DFT results

Formula  Space group  Case  Functional  Remark  Result  expt.
TiGe3Si2N8  Pm  -  DFT-LDA  -  electron effective mass 1.40 m_0  -
Cd4Mn2S3Se3  P3m1  -  DFT (PBEsol)  -  formation enthalpy -0.5 eV atom⁻¹  -
intermetallic ScCd  Pm-3m  constrained to the AuCd lattice  DFT (PBEsol)  -  theoretical Eg 0.0 eV  -
barium lead zirconium oxide (BaPbZr2O6)  Pmm2  -  DFT (PBEsol)  doubtful: it includes the strain energy of another functional's geometry  formation enthalpy -3.0 eV atom⁻¹  -
wurtzite AlN  -  (0001) biaxial strain, ε∥ = +3.6%, ε⊥ = 0  DFT (PBEsol)  -  theoretical minimum vertical band gap 3.330 eV  unstrained AlN (wurtzite, P63mc): band gap = 6.0 eV (300 K)
TiSnSi2O8  Pmmm  -  DFT (PBE)  -  cell volume per atom 10 A^3/atom  -
sodium scandium fluoride (Na3ScF6)  Fm-3m  -  SCAN  -  theoretical Eg 6.6 eV  -
samarium cobalt germanide (SmCo2Ge2)  I4/mmm  -2.4% (001) biaxial strain  DFT (PBEsol)  -  net magnetic moment μ 1.2 Bohr magnetons per atom  -
lithium manganese niobium oxide (LiMnNbO4)  Imma  -  revPBE  not the ground state  net magnetic moment μ 0.7 Bohr magnetons per atom  -
alpha-cristobalite SiO2  P41212  -  PET-MAD-S 1.6 (machine-learned potential)  -  GH 40.82 GPa; Young's modulus E in the Hill approximation 69.03 GPa; elastic constant C11 56.47 GPa; elastic constant C12 3.68 GPa; elastic constant C13 -4.26 GPa; elastic constant C33 55.38 GPa  shear modulus = 39.1 GPa (single crystal, Brillouin scattering), Young's modulus = 65 GPa (low cristobalite, 296 K), C11 = 59.4 GPa (single crystal, Brillouin scattering), C12 = 3.8 GPa (single crystal, Brillouin scattering), C13 = -4.4 GPa (single crystal, Brillouin scattering), C33 = 42.4 GPa (Brillouin scattering)
scandium niobium oxide (ScNbO4)  P-4m2  3 GPa  DFT (PBEsol)  -  cell volume per atom 10 A^3/atom  -
indium gallium aluminum oxide (InGa2AlO6)  R3  -0.5% (0001) biaxial strain  HSE06@PBE  -  theoretical Eg 4.1 eV  -
BiSbSe3  Cc  -  DFT (PBEsol)  -  cell volume per atom 27 A^3/atom  -
Ti2CGe MAX phase  P63/mmc  -2.25% strain along [0001], no Poisson relaxation  DFT (PBEsol)  -  average nearest-neighbor distance 2.243 Å; smallest first-neighbour distance of titanium 2.098 Å; longest center-to-vertex distance in the Ti coordination polyhedron 2.098 Å  -
indium aluminum nitride (In3Al5N8)  P3m1  -  PBE0@PBE  -  theoretical Eg 2.1 eV  -
indium gallium aluminum nitride (InGa5Al2N8)  I-4m2  (001) biaxial strain, ε∥ = +1%, ε⊥ = 0  DFT (PBEsol)  -  electron effective mass 0.17 m_0  -